Simulation summary

Compound & Symmetry & System & experiment & Functional & Remark & Result \\
\hline
Ca3RhGa3Ge2 & P-62m & - & - & TASK & - & density of states within about 0.4 eV of the Fermi level 0.415 states/eV per atom \\
LaNi$_{2}$Al$_{5}$ & Immm & - & - & DFT-r2SCAN & - & calculated band gap 0.00 eV \\
clinopyroxene CaFeGe$_{2}$O$_{6}$ & - & (001) face, 7.8 Å thick layer & - & DFT-r2SCAN & - & ionization potential 3.79 eV \\
Hf$_{3}$Ta$_{4}$NbC$_{8}$ & P2/m & substitutional Bi on the Ta site (site 1 of 3), 1/8 substitution & - & MS1 & - & density of states within about 0.4 eV of the Fermi level 0.238 states/eV per atom \\
LaHfRh$_{2}$ & P4/mmm & (110) face, 4.6 Å thick layer & - & DFT-PBEsol & - & work function 3.30 eV \\
zeta-Ti$_{4}$N$_{3}$ & - & - & - & optPBE-vdW & - & density of states within about 0.2 eV of the Fermi level 0.579 states/eV per atom \\
body-centered cubic molybdenum & - & substitutional Zr impurity, 1/32 substitution & - & DFT (LDA) & doubtful: it includes the strain energy of another functional's geometry & substitution energy -0.31 eV \\
Ag$_{3}$Al & R-3m & (11-20) face, 4.3 Å thick layer & - & DFT-r2SCAN & - & calculated band gap 0.00 eV \\
TiNb & P4/mmm & (110) face, 14.5 Å thick layer & - & DFT-r2SCAN & - & mean distance to the nearest neighbour 2.779 Å; distance between the film's outermost nuclei 12.26 Å; shortest distance between two atoms 2.724 Å \\
MgScPtCu & F-43m & neutral Pt monovacancy, 32-atom supercell & - & TASK & - & density of states within about 0.4 eV of the Fermi level 0.514 states/eV per atom \\
AgSb & P2$_{1}$/m & - & - & HSEsol & - & density of states within about 0.4 eV of the Fermi level 0.361 states/eV per atom \\
CdSnO3 & Pnma & (100) surface, 5.6 Å film & bulk CdSnO3 (Pnma): band gap 3.0 eV (powder) & HSEsol & - & calculated band gap 2.37 eV \\